[PBEsol] SnGeSe4 (P21/c): lattice constant a = 6.774 Å, lattice constant b = 6.658 Å, lattice constant c = 6.910 Å, density = 5.434 g/cm³, mean distance to the nearest neighbour = 2.566 Å, β of the conventional cell = 95.91 °
[r2SCAN+rVV10] TaWMo2S8 (Pmm2), Cl substituting for S (next to 1 Mo and 2 W), 1 in 16: lattice constant a = 3.216 Å, lattice constant b = 12.12 Å, lattice constant c = 5.573 Å, mean distance from the doped site to its 3 nearest neighbours = 2.488 Å, change in volume per atom = -1.463 %
[PBEsol] Zr3HfO8 (Amm2), N incorporated on the O sublattice (site 2 of 6), with 12.5% nitrogen: lattice constant a = 3.415 Å, lattice constant b = 7.717 Å, lattice constant c = 10.29 Å, mean distance from the doped site to its 10 nearest neighbours = 2.540 Å, change in volume per atom = 2.541 %
[r2SCAN] NbTaAsP (Pc), Hf incorporated on the Nb sublattice, sublattice concentration 1/8: lattice constant a = 4.798 Å, lattice constant b = 4.806 Å, lattice constant c = 6.298 Å, mean distance from the doped site to its 6 nearest neighbours = 2.615 Å, change in volume per atom = 0.723 %
[PBE] Ti2NCl (P-6m2), O incorporated on the N sublattice, sublattice concentration 1/9: lattice constant a = 2.991 Å, lattice constant c = 6.464 Å, mean distance from the doped site to its 6 nearest neighbours = 2.209 Å, change in volume per atom = 0.032 %
[r2SCAN] CrNaSe2 (R-3m), Cd incorporated on the Na sublattice, sublattice concentration 1/7: lattice constant a = 3.777 Å, lattice constant c = 20.05 Å, mean distance from the doped site to its 6 nearest neighbours = 2.904 Å, change in volume per atom = -0.025 %
[PBEsol] IrRu5 (P-6m2), Ag incorporated on the Ru sublattice (site 2 of 3), with 2.22% silver: lattice constant a = 2.700 Å, lattice constant c = 12.82 Å, mean distance from the doped site to its 12 nearest neighbours = 2.716 Å, change in volume per atom = 0.366 %
[PBEsol] ZnSiP2 (R3m): lattice constant a = 3.775 Å, lattice constant c = 18.40 Å
[PBE+D3(BJ)] SnNbSeS3 (Pm): lattice constant a = 5.683 Å, lattice constant b = 3.533 Å, lattice constant c = 6.557 Å, density = 4.880 g/cm³, mean distance to the nearest neighbour = 2.504 Å, β of the conventional cell = 91.29 °
[PBEsol] NbZrCN (R3m), B incorporated on the C sublattice, with 25% boron: lattice constant a = 3.198 Å, lattice constant c = 15.75 Å, mean distance from the doped site to its 6 nearest neighbours = 2.271 Å, change in volume per atom = 1.216 %
[PBE+D3(BJ)] SnSiS4 (P-4m2), As incorporated on the S sublattice (next to 2 Si), sublattice concentration 1/16: lattice constant a = 3.545 Å, lattice constant c = 11.00 Å, mean distance from the doped site to its 2 nearest neighbours = 2.392 Å, change in volume per atom = 0.793 %
[PBE] MnSe (manganese selenide) (R-3m): lattice constant a = 3.822 Å, lattice constant c = 9.320 Å
[PBEsol] Ge2SiN4 (R3m), Al incorporated on the Si sublattice (6-fold site), sublattice concentration 1/4: lattice constant a = 5.731 Å, lattice constant c = 14.02 Å, mean distance from the doped site to its 6 nearest neighbours = 1.993 Å, change in volume per atom = 1.144 %
[PBEsol] NiPtGeSi (Pmn21): lattice constant a = 3.519 Å, lattice constant b = 5.488 Å, lattice constant c = 5.832 Å
[r2SCAN] melilite-type strontium magnesium disilicate: lattice constant a = 8.016 Å, lattice constant c = 5.169 Å, density = 3.676 g/cm³, mean distance to the nearest neighbour = 1.806 Å, mean distance from Mg to its 4 nearest neighbours = 1.938 Å; vs experimental value: a = 8.01, c = 5.164 Å (powder X-ray diffraction)
[PBE] 3C-silicon carbide (F-43m): lattice constant a = 4.386 Å, density = 3.156 g/cm³, mean distance to the nearest neighbour = 1.899 Å, shortest distance between two atoms other than H = 1.899 Å; vs experimental value: a = 4.36 Å (3C, 300 K), density 3.2 g/cm³ (3C, 300 K)